Computed values

At the r2SCAN level, KNi$_{2}$Se$_{2}$ [I4/mmm] (in the unit cell of KNi$_{2}$S$_{2}$) shows an elastic constant C$_{33}$ of 86.50 GPa, an elastic constant C$_{44}$ of 28.46 GPa, a Poisson's ratio ν$_{H}$ in the Hill approximation of 0.351, a v$_{L}$ (polycrystal) of 4.409 km s⁻¹, a S-wave velocity of the polycrystalline material of 2.114 km s⁻¹ and a Debye temperature Θ$_{D}$ from the average sound velocity of 270.8 K. When unstrained KNi2Se2 (ThCr2Si2-type tetragonal, I4/mmm) is measured, the Debye temperature is 211 K (powder, calorimetric, specific heat).